First-principles data

geikielite (magnesium titanate) by HSE06 -> calculated smallest valence-to-conduction band gap at the same k-point 5.171 eV [experiment: band gap = 3.7 eV (geikielite)]
Fe<sub>4</sub>C [P-43m, No. 215] by PBE -> mass density 6.832 g/cm^3, mean NN distance 1.798 angstrom, lattice parameter along the a axis 3.853 angstrom, avg. NN distance at the C site (4 neighbors) 1.798 angstrom [experiment: a = 3.878 Å]
Al2AsSb [R3m] by WC -> calculated smallest valence-to-conduction band gap at the same k-point 0.269 eV
TaO<sub>2</sub>F (tantalum dioxyfluoride) [P4<sub>2</sub>/mmc, No. 131], -3% (001) biaxial strain by PBE -> strain energy 46.95 meV atom⁻¹, ⟨σ<sub>∥</sub>⟩ (tension positive) -17.22 GPa
GeSiCSn [Cm, No. 8], +1.5% (001) biaxial strain, out-of-plane dimension fixed by PBEsol -> DOS near E<sub>F</sub> (about ±0.2 eV) 0.302 states/eV per atom
γ-molybdenum monocarbide [P-6m2, No. 187], pressure: 10 GPa by PBEsol -> DOS near E<sub>F</sub> (about ±0.2 eV) 0.202 states/eV per atom, avg. Fermi velocity v<sub>F</sub> 5.946 10⁵ m/s, ΔH relative to the NiAs structure type -167.0 meV atom⁻¹
HfO<sub>2</sub> (hafnium oxide) [P4<sub>2</sub>/nmc, No. 137] by PBEsol -> electron band mass 0.85 m_e
PdCo<sub>8</sub>Fe<sub>3</sub> [P2/m, No. 10] by PBEsol -> lattice parameter along the a axis 5.001 angstrom, b lattice parameter 3.514 angstrom, unit-cell parameter c 7.903 angstrom, mass density 9.392 g/cm^3, mean NN distance 2.439 angstrom, lattice parameter β (conventional cell) 108.4 deg
Sc<sub>2</sub>O<sub>2</sub>Se [I4/mmm, No. 139] by LDA -> electron band mass 3.17 m_e
NbTaN<sub>2</sub> [P-6m2, No. 187] by PBE -> cell volume per atom 10.9 Å³ per atom
hexagonal GST-147 [P-3m1, No. 164] by LDA -> cell volume per atom 30.4 Å³ per atom
Sn<sub>2</sub>Sb<sub>2</sub>Te<sub>5</sub> [R3m, No. 160], +2% (0001) biaxial strain by r2SCAN+rVV10 -> lattice parameter along the a axis 4.427 angstrom, unit-cell parameter c 53.66 angstrom, mass density 6.121 g/cm^3, mean NN distance 3.035 angstrom, shortest bond length from Te to its first coordination sphere 2.987 angstrom, largest Te–ligand distance in the first coordination shell 3.368 angstrom
GaIn<sub>3</sub>S<sub>4</sub> [P3m1, No. 156] by PET-OMAD-S+D3(BJ) (machine-learned potential) -> cell volume per atom 23.4 Å³ per atom
Ni<sub>3</sub>PdGe<sub>4</sub> [Pm, No. 6] by PBE -> ΔE<sub>f</sub> -0.30 eV atom⁻¹
α-quartz silica, pressure: 6 GPa by PBE0+D4 -> calculated band-gap energy 8.86 eV [experiment: SiO2 (quartz, P3121) at ambient pressure: band gap = 9.0 eV (approximate)]
SnSi<sub>3</sub>CGe<sub>3</sub> [Cm, No. 8], uniaxial strain ε = +1% along [100] by PBE -> calculated band-gap energy 0.16 eV
Cd5S2Se2Te [I-4m2] by PBEsol+D3 -> ΔE<sub>f</sub> -0.52 eV atom⁻¹
IrNi<sub>2</sub>PtGe<sub>2</sub>Si<sub>2</sub> [Pm, No. 6] by PBEsol -> mass density 10.58 g/cm^3, mean NN distance 2.345 angstrom, lattice parameter along the a axis 5.410 angstrom, b lattice parameter 3.450 angstrom, unit-cell parameter c 5.936 angstrom, lattice parameter β (conventional cell) 90.16 deg
BaAl4 [I4/mmm], at 1 GPa by r2SCAN -> lattice parameter along the a axis 4.528 angstrom, unit-cell parameter c 11.28 angstrom, mass density 3.521 g/cm^3, mean NN distance 2.851 angstrom, shortest bond length from Ba to its first coordination sphere 3.473 angstrom, largest Ba–ligand distance in the first coordination shell 3.617 angstrom [experiment: BaAl4 (I4/mmm) at ambient pressure: density = 3.54 g/cm³ (X-ray density); BaAl4 (body-centred tetragonal, I4/mmm) at ambient pressure: a = 4.54, c = 11.16 Å]
GeSe<sub>2</sub> (germanium diselenide), isolated sheet by LDA -> ΔE<sub>f</sub> -0.09 eV atom⁻¹
fluorite-type magnesium fluoride by PBE -> lattice parameter along the a axis 4.985 angstrom, mass density 3.341 g/cm^3, mean NN distance 2.158 angstrom, shortest bond length from F to its first coordination sphere 2.158 angstrom, largest F–ligand distance in the first coordination shell 2.158 angstrom [experiment: MgF2 (sellaite, P42/mnm): density = 3.148 g/cm³]
Al<sub>2</sub>GaAs<sub>3</sub> [P3m1, No. 156], uniaxial [1-100] strain of +1.6%, laterally clamped by PBEsol -> m<sub>h</sub>* (harmonic average over directions) 0.160 m_e, strain energy 2.298 meV atom⁻¹, stress along the uniaxial loading direction (positive for tension) 2.069 GPa
AgCuS [Cmcm], -3.6% biaxial strain in the (010) plane by PET-OMAD-S+D3(BJ) (machine-learned potential) (remark: doubtful: it relaxed to a cell whose proportions differ from the given one's by over 8%) -> cell volume per atom 15.5 Å³ per atom [experiment: unstrained AgCuS (Cmcm): volume = 18.00 Å³/atom (diffraction)]
ZnPbSSe [P3m1, No. 156], uniaxial strain ε = -0.75% along [1-100] by PBE0@PBE (remark: doubtful: the step to a band edge, which was taken from another method's bands, may not hold here) -> calculated band-gap energy 1.13 eV
Cs<sub>4</sub>RbCl<sub>3</sub>Br<sub>2</sub> [P4/mmm, No. 123] by PBEsol -> ΔE<sub>f</sub> -2.19 eV atom⁻¹
WTiLi<sub>2</sub>O<sub>6</sub> [P4/mmm, No. 123] by HSE03 -> calculated smallest valence-to-conduction band gap at the same k-point 1.818 eV
Sn<sub>2</sub>PbBaO<sub>6</sub> [P4/mmm, No. 123], +1.6% (001) biaxial strain by PBE -> cell volume per atom 14.7 Å³ per atom
LiRh [P-6m2], -2% biaxial strain in the (0001) plane by PBEsol (remark: without LO-TO splitting) -> ω<sub>max</sub>(Γ) 441 cm^-1
VTaCN [Pmm2, No. 25] by PBE -> mass density 10.53 g/cm^3, mean NN distance 2.158 angstrom, lattice parameter along the a axis 2.782 angstrom, b lattice parameter 2.921 angstrom, unit-cell parameter c 10.01 angstrom, avg. NN distance at the V site (6 neighbors) 2.144 angstrom
wurtzite zinc sulfide [P6<sub>3</sub>mc, No. 186], +0.75% (10-10) biaxial strain by SCAN -> m<sub>h</sub>* (harmonic average over directions) 0.514 m_e, strain energy 0.804 meV atom⁻¹, ⟨σ<sub>∥</sub>⟩ (tension positive) 1.140 GPa [experiment: unstrained ZnS (P63mc): hole mass = 0.49 m_e (in the basal plane, top)]
Sn2STe [P4/mmm], at 2 GPa by PBEsol (remark: without LO-TO splitting) -> ω<sub>max</sub>(Γ) 128 cm^-1
ZrS<sub>2</sub> (zirconium disulfide) [Fm-3m, No. 225] by PBE+D3(BJ) -> cell volume per atom 19.8 Å³ per atom